| compound | symmetry | case | theory | remark | result | measured |
|---|---|---|---|---|---|---|
| AgBr | P42/mnm | - | DFT (r2SCAN) | - | Γ-point frequency of the computational cell's topmost phonon branch 155.5 cm-1 | - |
| MnV<sub>3</sub>Zr<sub>2</sub> | No. 166 | - | DFT (r2SCAN) | - | volume per atom 15.8 Å3/atom | - |
| Cd<sub>3</sub>HgSe<sub>2</sub>Te<sub>2</sub> | No. 156 | - | DFT-LDA | - | volume per atom 30.3 Å3/atom | - |
| Hf3Rh6Zn2Ga | Immm | - | OFR2 | doubtful: it includes the strain energy of another functional's geometry | formation energy per atom -0.86 eV/atom | - |
| Cl<sub>4</sub>PbSr | No. 166 | superlattice, 1/1 stacking | v2-sregTM | - | average electron effective mass 0.73 mₑ | - |
| CuCo₃NbTa | #160 | (0001)-plane biaxial strain: +3% | rev-vdW-DF2 | - | volume per atom 13.2 Å3/atom | - |
| alpha-quartz GeO<sub>2</sub> | No. 152 | uniaxially strained by +0.8% along [1-100] | mBEEF | - | strain-induced change in total energy 0.037 meV per atom; σ<sub>uniaxial</sub> (tensile > 0) -0.230 GPa | - |
| NbPt2 | Fd-3m | - | HSE12 | - | volume per atom 16.2 Å3/atom | NbPt2 (Immm): volume 15.60 Å³/atom (diffraction) |
| CGa<sub>3</sub>GeN<sub>3</sub> | No. 6 | at the lattice parameters of Ga<sub>3</sub>SiCN<sub>3</sub> | DFT (r2SCAN) | without LO-TO splitting | highest Γ-point phonon frequency 795 cm-1 | - |
| HfO<sub>3</sub>Sn | No. 160 | initial space group R3c | MACE-MPA-0 (machine-learned potential) | - | volume per atom 14.9 Å3/atom | - |
| GeO<sub>8</sub>SiZr<sub>2</sub> | No. 12 | - | DFT (r2SCAN) | without LO-TO splitting | highest Γ-point phonon frequency 831 cm-1 | - |
| RuAl2 | I4/mmm | +2.25% uniaxial strain along [001] | PET-OMAD-S (machine-learned potential) | - | volume per atom 13.8 Å3/atom | - |
| Ag<sub>3</sub>NbS<sub>3</sub>Se | No. 160 | at the lattice parameters of Ag<sub>3</sub>VS<sub>3</sub>Se | DFT (r2SCAN) | - | avg. NN distance r<sub>NN</sub> 2.418 angstrom; mean bond length between the Nb site and its 4 nearest neighbours 2.376 angstrom | - |
| Ag₂Al₂STe₂Se | C2 | - | DFT (r2SCAN) | doubtful | harmonic mean of the directional hole effective masses 1.093 mₑ | - |
| Y3GaAlSb5 | R3m | - | PET-OMAD-S (machine-learned potential) | - | formation energy per atom -0.31 eV/atom | - |
| BaO | No. 216 | - | DFT-LDA | - | formation energy per atom -2.75 eV/atom | BaO (Fm-3m): formation enthalpy -558.2 kJ/mol (298 K) |
| AsBaGeRh<sub>2</sub> | No. 107 | under biaxial strain of +3% in the (001) plane | HISS+SOC | - | DOS within ~0.2 eV of E<sub>F</sub> 0.374 states/eV per atom; strain-induced change in total energy 19.35 meV per atom; average in-plane stress (tensile positive) 4.619 GPa | - |
| Cu2ZnI4 | I-42m | - | DFT (PBEsol) | - | theoretical band gap 1.66 eV | Cu2ZnI4 (I-42m): band gap 3.1 eV (film, optical absorption) |
| HgO | No. 154 | - | r2SCAN+D4 | - | volume per atom 16.4 Å3/atom | HgO (Imm2): volume 16.13 Å³/atom (diffraction) |
| Ag<sub>3</sub>Al<sub>2</sub>Sr | No. 191 | - | DFT (r2SCAN) | - | lattice constant a 5.791 angstrom; lattice constant c 4.269 angstrom; ρ<sub>calc</sub> 6.229 g cm⁻³; avg. NN distance r<sub>NN</sub> 2.817 angstrom; mean Al–neighbor distance (6 nearest neighbors) 2.711 angstrom | - |
| CuTa<sub>5</sub> | No. 123 | - | DFT (PBEsol) | - | DOS within ~0.2 eV of E<sub>F</sub> 1.020 states/eV per atom; Drude ħω_p (rms average over x, y and z) 5.800 eV; in-plane Drude plasma frequency 6.497 eV; Drude ħω_p (c-axis component) 4.062 eV; ρ × λ (directional average) 7.145 10⁻¹⁶ Ω m²; ρ<sub>0λ</sub> within the basal plane 5.754 10⁻¹⁶ Ω m² | - |
| HfNSnZr | No. 187 | - | DFT (r2SCAN) | - | formation energy per atom -1.16 eV/atom | - |
| CdS<sub>2</sub>Se<sub>2</sub>Zn<sub>3</sub> | No. 156 | - | DFT (PBEsol) | - | average electron effective mass 0.12 mₑ | - |
| half-Heusler CoMnTe | - | uniaxially strained by +3% along [111] | DFT (PBEsol) | - | volume per atom 16.2 Å3/atom | - |
| BaP<sub>2</sub>Ti | No. 12 | - | HSEsol+SOC | - | theoretical band gap 0.00 eV | - |
| Al<sub>3</sub>PbTa<sub>2</sub> | No. 69 | - | DFT (r2SCAN) | - | DOS within ~0.2 eV of E<sub>F</sub> 0.314 states/eV per atom | - |
| In4Ga3AlSb8 | P-4m2 | - | AK13 | - | average electron effective mass 0.04 mₑ | - |
| BiCu<sub>2</sub>LaO<sub>2</sub>S<sub>2</sub> | No. 99 | - | DFT (PBEsol) | - | average electron effective mass 0.30 mₑ | - |
| C<sub>3</sub>Ca<sub>2</sub> | No. 12 | - | PET-OMat-S (machine-learned potential) | - | formation energy per atom -0.22 eV/atom | - |
| Cs<sub>2</sub>I<sub>6</sub>KLa | No. 225 | - | hybrid DFT (HSE06) | - | Γ-point frequency of the computational cell's topmost phonon branch 140.7 cm-1 | - |
| AuO<sub>4</sub>P | No. 82 | - | DFT (PBEsol) | - | volume per atom 12.5 Å3/atom | - |
| Ag<sub>7</sub>Sn | No. 225 | - | DFT-LDA | - | volume per atom 17.0 Å3/atom | - |